triclinic Pb₂V₂O₅(SeO₃)₂ [P-1, no. 2] by r²SCAN0 => enthalpy of formation -1.67 eV/atom
antifluorite dilithium selenide [Fm-3m, no. 225] by RPBE => enthalpy of formation -1.22 eV/atom; vs experiment: formation enthalpy -425.9 kJ/mol (298.15 K, bomb calorimetry)
CsCl-type thallous iodide [Pm-3m, no. 221] by SCAN => enthalpy of formation -0.66 eV/atom; vs experiment: TlI (Cmcm): formation enthalpy -123.8 kJ/mol (298 K)
rock-salt europium(II) oxide by PBE+D3 => enthalpy of formation -2.92 eV/atom; vs experiment: formation enthalpy -589.9 kJ/mol (cubic, 298 K)
monoclinic CsBa₂SnS₄Cl [P2₁/c, no. 14] by optB88-vdW => cell length a 10.016 Å, unit cell dimension b 8.876 Å, unit cell dimension c 12.566 Å, lattice parameter β 90.81 °
mercury thioindate thiospinel by revTPSS => enthalpy of formation -0.49 eV/atom
YGa2 [P6/mmm] by GGA-PBEsol => volume 20.2 Å³ per atom; vs experiment: volume 21.10 Å³/atom (diffraction)
α-dimagnesium silicate by r²SCAN => shear modulus (isotropic average) 85.4 GPa, effective isotropic Young modulus Y 211 GPa, stiffness matrix element C11 210 GPa, stiffness matrix element C12 74.6 GPa, stiffness matrix element C13 70.3 GPa, stiffness matrix element C33 340 GPa; vs experiment: shear modulus 81 GPa (α (olivine), 300 K), Young's modulus 198 GPa (296 K, from the bulk modulus and Poisson's ratio measured by Chung)
CsCl-type LaMg by PBE+D3 => volume 29.7 Å³ per atom; vs experiment: volume 31.29 Å³/atom (diffraction)
orthorhombic Fe₄O₅ [Cmcm, no. 63] by GGA-PBEsol => computed E_gap 0.00 eV
monoclinic potassium wolframate [C2/m, no. 12] by PBE0 => volume 18.8 Å³ per atom; vs experiment: volume 18.36 Å³/atom (diffraction)
chalcopyrite cadmium tin diphosphide by MS2 => cell length a 5.939 Å, unit cell dimension c 11.650 Å; vs experiment: a = 5.9 Å
defect chalcopyrite zinc gallium sulfide by rVV10 => volume 21.4 Å³ per atom
monoclinic BGSe [Pc, no. 7], based on the r²SCAN-rVV10 crystal structure by G0W0@r²SCAN => computed E_gap 3.08 eV; vs experiment: band gap 2.64 eV
Heusler Rh₂CuSn [Fm-3m, no. 225] by r²SCAN0 => volume 14.2 Å³ per atom; vs experiment: volume 14.51 Å³/atom (diffraction)
A15 V3Sn [Pm-3n] by HSE => volume 16.5 Å³ per atom; vs experiment: volume 14.99 Å³/atom (diffraction)